Calculated properties

rhombohedral TiHf12N7 (#148) | r²SCAN | volume: 14.8 Å³ per atom
BaPt6Ga12 (R-3m) | r²SCAN | volume: 17.5 Å³ per atom
orthorhombic AlCo2ScY (#44) | r²SCAN | volume: 17.4 Å³ per atom
tetragonal holmium tetraboride (HoB4) (#127) | r²SCAN | volume: 10.0 Å³ per atom
monoclinic ZnGe2F6 (#15) | r²SCAN+rVV10 | volume: 16.9 Å³ per atom
orthorhombic Ni2Y2Si3 (#63) | r²SCAN | volume: 16.4 Å³ per atom
tetragonal PaTlOS2 (#123) | r²SCAN | volume: 24.1 Å³ per atom
monoclinic UMn2Rb2Se6 (#12) | r²SCAN+rVV10 | volume: 28.9 Å³ per atom
cubic GaNiCoTi (#216) | r²SCAN | volume: 12.5 Å³ per atom
hexagonal CrRaS3 (#194) | r²SCAN | volume: 23.1 Å³ per atom
orthorhombic Nb8HfB12 (#71) | r²SCAN | volume: 10.6 Å³ per atom
hexagonal vanadium(IV) telluride (VTe2) (#194) | r²SCAN+rVV10 | volume: 25.7 Å³ per atom [lab value: VTe2 (C2/m): volume = 24.47 Å³/atom (diffraction)]
orthorhombic Rh2Sr3Sb3 (#63) | r²SCAN+rVV10 | volume: 26.3 Å³ per atom
orthorhombic Au2Sb (#63) | r²SCAN | volume: 22.0 Å³ per atom
cubic RhAgK2F6 (#225) | r²SCAN | volume: 15.9 Å³ per atom
Ni3VSb2(PO4)6 (R3) | r²SCAN+U | volume: 12.7 Å³ per atom
monoclinic Pu2AgKCl8 (#10) | r²SCAN+rVV10 | volume: 29.4 Å³ per atom
tetragonal Pt2NiMo (#139) | r²SCAN | volume: 14.0 Å³ per atom
monoclinic PdCsP4O12 (#4) | r²SCAN | volume: 14.6 Å³ per atom
monoclinic Ti8Cu3S16 (#12) | r²SCAN | volume: 17.5 Å³ per atom
monoclinic InCeTl2Cl6 (#14) | r²SCAN+U | volume: 33.1 Å³ per atom
cubic PtNi3N (#221) | r²SCAN | volume: 10.7 Å³ per atom
orthorhombic In2Au2Mg5 (#64) | r²SCAN | volume: 22.0 Å³ per atom
monoclinic C10H6Cl6CuN2 (#15) | r²SCAN+rVV10 | volume: 14.2 Å³ per atom
monoclinic VSnKSe4 (#6) | r²SCAN+rVV10 | volume: 27.9 Å³ per atom
monoclinic In6Mg5 (#12) | r²SCAN | volume: 23.9 Å³ per atom
tetragonal Zn2CuF6 (#136) | r²SCAN+U | volume: 11.4 Å³ per atom
monoclinic nickel tungsten oxide (NiWO4) (#12) | r²SCAN+U | volume: 12.4 Å³ per atom [lab value: NiWO4 (P2/c): volume = 10.65 Å³/atom (diffraction)]
monoclinic Pt4Pd3W2 (#12) | r²SCAN | volume: 15.0 Å³ per atom
tetragonal Ag2BaSb2 (#139) | r²SCAN+rVV10 | volume: 27.2 Å³ per atom
dilithium tungstate-I | r²SCAN | volume: 13.5 Å³ per atom [lab value: volume = 13.61 Å³/atom (diffraction)]
Ir4CuB3 (Pmmm) | r²SCAN | volume: 11.3 Å³ per atom